First-principles data

| compound | symmetry | case | observed | method | remark | volume [Å3/atom] |
|---|---|---|---|---|---|---|
| beta-acetonitrile (ethanenitrile) | - | at a pressure of 2 GPa | C2H3N (Cmc21) at ambient pressure: volume 10.74 Å³/atom (206 K, diffraction) | r2SCAN+D3(BJ) | - | 8.4 |
| MoMnGe | P-62m | - | - | PBEsol | - | 13.5 |
| Ba2HfSTe2Se | Immm | +1.6% biaxial strain in the (010) plane | - | HSE06 | - | 33.1 |
| Sr-Sc-Pt compound Sr3ScPt4 | No. 123 | - | - | r2SCAN | - | 22.6 |
| U-Cr compound UCr2 | No. 227 | - | - | HSE06 | - | 14.3 |
| V-Mo-Ru compound V4Mo3Ru2 | No. 164 | at a pressure of 8 GPa | - | PET-OMAD-S (machine-learned potential) | - | 13.3 |
| CuGaSiTe4 | No. 82 | - | - | MACE-MPA-0 (machine-learned potential) | - | 30.2 |
| W-Ir-Pt-Ag compound W4Ir2PtAg | No. 25 | biaxially strained by -0.5% in the (001) plane | - | PET-MAD-S 1.6 (machine-learned potential) | - | 15.1 |
| W3SnSe8 | P-6m2 | - | - | r2SCAN+D3(BJ) | - | 21.7 |
| PbZn4Se2Te3 | No. 12 | at a pressure of 1.5 GPa | - | r2SCAN | - | 23.0 |
| ZrNbCAs | P-3m1 | -1.2% biaxial strain in the (10-10) plane | - | r2SCAN | - | 15.1 |
| Ir-Ag-Cu-Ga compound IrAgCu2Ga4 | No. 156 | - | - | MACE-MPA-0 (machine-learned potential) | - | 15.8 |
| SbGaSeTe2 | No. 160 | - | - | rev-vdW-DF2 | - | 28.1 |
| zirconium tantalum carbide (Zr4TaC5) | No. 87 | - | - | r2SCAN+SOC | - | 12.6 |
| zirconium titanium selenide (ZrTi2Se6) | No. 12 | biaxially strained by -2% in the (001) plane | - | r2SCAN+D3(BJ) | - | 23.4 |
| silver indium selenide (Ag3InSe2) | No. 155 | - | - | LDA | - | 20.4 |
| hafnium titanium selenide (Hf2TiSe6) | No. 12 | - | - | rev-vdW-DF2 | - | 23.8 |
| Ba-Rh-Ir-Sn compound BaRhIrSn2 | No. 119 | biaxially strained by +2.4% in the (100) plane | - | r2SCAN | - | 24.9 |
| SbAl4PAs4 | No. 44 | at a pressure of 4 GPa | - | r2SCAN | - | 23.0 |
| Hf3ZrO8 | I-42m | +2% biaxial strain in the (001) plane | - | r2SCAN | - | 11.5 |
| thallium nickel selenide (Tl2Ni3Se4) | No. 69 | - | - | PBEsol | doubtful: it relaxed to a cell whose proportions differ from the given one's by over 8% | 21.0 |
| copper gold sulfide (Cu3AuS2) | No. 155 | - | - | r2SCAN | - | 18.9 |
| niobium phosphide (Nb2P3) | No. 63 | - | - | r2SCAN | - | 16.1 |
| NbPtSe3Te | No. 8 | - | - | SCAN+rVV10 | - | 23.5 |